* hexagonal close-packed elemental ruthenium, under uniaxial strain of -1.5% in the [11-20] direction: GGA-PBEsol volume 13.2 Å³/atom; vs experimental value: unstrained Ru (P63/mmc): volume = 13.55 Å³/atom (diffraction)
* Ba3Sr2Nb4O15 (P3m1): GGA-PBEsol volume 13.8 Å³/atom